HSE06+D3 predicts that orthorhombic cesium tin bromide has a cell volume per atom of 37 A^3/atom.
r²SCAN predicts that the (20-21) surface of Pd3Au8In (space group P3m1) has a surface energy σ of 1.0 J/m2.
r²SCAN predicts that the (031) surface of Y3Pd (space group Pnma) has a workfunction of 3.3 eV.
r²SCAN gives Fe3Co2Si5 (space group P212121) a max. atomic moment of 1.18 Bohr magnetons, a magnetisation μ_0M of 0.35 T, a modulus of the electron spin polarization P(E_F) of 39 % and a ferromagnetic stabilization energy relative to the lowest competing magnetic order of 5 meV per magnetic atom. As measured, Co0.4Fe0.6Si (alloy, P213) has a saturation moment per atom of 0.105 μB.
r2SCAN+rVV10 predicts that AcSc15Te16 (space group P-3m1) has a density ρ of 5.81 g/cm3, an E_compound − E_competing phases of 39 meV atom⁻¹, a cohesive energy of the solid of 4.67 eV atom⁻¹ and a N(E_F) of 0.67 per eV per atom.
r2SCAN+rVV10 gives NaBiTiO4 (space group P21/c) a minimum splitting between the top two valence bands near the VBM of 0.00 eV, a hole effective mass in the lightest direction of 0.94 mₑ, an abs(E_v↑ − E_v↓) of 0.00 eV and an energy separation between the highest and second-highest valence bands at the VBM k-point of 0.00 eV.
r²SCAN gives Ba4Eu4Zn3PtO15 (space group P63mc) an E_form of -2.5 eV atom⁻¹.
r2SCAN+rVV10 predicts that the (100) surface of orthorhombic GeS2 (space group Fdd2) has a surface energy σ of 0.5 J/m2.
r²SCAN predicts that the (130) facet of Ti3GeN (space group Cmcm) has a workfunction of 4.0 eV.
r²SCAN gives V9Ru3Au4 (space group P4mm) a modulus of rigidity of 73 GPa and a Young's modulus (Y) of 193 GPa.
r²SCAN gives the (105) facet of BaMg2O3 (space group Immm) a surface energy σ of 1.1 J/m2.
r²SCAN predicts that CoZn (space group I41/amd) has a computed E_g of 0.0 eV.
r²SCAN gives Heusler Co2TaAl a Fermi velocity (RMS average) of 5.16 10⁵ m/s, a plasma frequency along the a axis of 3.23 eV, a plasma energy along the b direction of 3.23 eV and a Drude plasma frequency for E ∥ c of 3.23 eV.
GGA-PBEsol gives NbSi2 (space group Ccce) an E_form of -0.7 eV atom⁻¹. Experiment gives NbSi2 (P6222) a formation enthalpy of -138.2 kJ/mol.
r²SCAN gives hafnium pyroarsenate (space group P212121) a density ρ of 4.47 g/cm3, an E_compound − E_competing phases of 32 meV atom⁻¹ and a cohesive energy of the solid of 5.24 eV atom⁻¹.
r²SCAN gives Be2SnGeP4 (space group I-4) a density ρ of 3.70 g/cm3, an E_compound − E_competing phases of 15 meV atom⁻¹ and a cohesive energy of the solid of 3.84 eV atom⁻¹.
HSE06 predicts that Zn3SeO6 (space group R-3) has a computed direct gap E_g^dir of 3.20 eV and a computed band gap with SOC of 3.02 eV.
PET-MAD predicts that the (0001) facet of Hf3SnN2 (space group P63/mmc) has a machine learning force field (MLFF) energy of nondissociative H2O adsorption at MLFF-relaxed geometries of -0.66 eV.
r²SCAN gives Bi4Ti9O18 (space group P-1) a modulus of rigidity of 22 GPa and a Young's modulus (Y) of 57 GPa.
PET-MAD, on structures that it relaxed and DFT didn't predicts that the (010) facet of Bi2Sc3Zr3N4 (space group Pnnm) (remark: on (010), next to Sc and Zr) has a MLIP energy of adjacent coadsorbed H2O fragments (MLIP-relaxed structures) of -4.10 eV.
r2SCAN+rVV10 gives Pt9As6Te2 (space group Fm-3m) a modulus of rigidity of 30 GPa and a Young's modulus (Y) of 82 GPa.
r²SCAN gives NiPd3Ge3As (space group Pm) a bulk elastic modulus of 134 GPa.
r²SCAN gives Hf4TlGaPbN2 (space group Pmn21) a bulk elastic modulus of 115 GPa.
HSE06 predicts that In2P3N7 (space group C2/c) has a computed E_g of 2.3 eV.
optB86b-vdW gives InSiS3 (space group P-31m) a cell volume per atom of 22 A^3/atom.
r²SCAN gives chromium monoboride (space group Pnma) a bulk elastic modulus of 203 GPa. Measurements on CrB (Cmcm) find a bulk modulus of 269 GPa (powder, X-ray diffraction under hydrostatic compression).
r2SCAN, against HSE06's band edges gives the Ga_Ge defect in NaSr2Y2Ge2O8(AsO4) (space group I41/acd) a defect acceptor level above the valence band edge of 1.72 eV and a distance of the deepest charge transition level from the closer band edge of 1.72 eV.
r²SCAN gives the (100) facet of rhodium aluminide (space group P213) a surface energy σ of 2.1 J/m2.
HSE06 gives V3Te3I (space group P3m1) a computed E_g of 1.0 eV.
r²SCAN gives InAlTe2 (space group I4/mcm) a magnetization M of 0.0 μB/atom.
r2SCAN+rVV10 predicts that BiSb2Te3 (space group P-3m1) has an E_form of -0.2 eV atom⁻¹.
r²SCAN predicts that Ti2W2AlC3 (space group P-6m2) has an E_form of -0.5 eV atom⁻¹.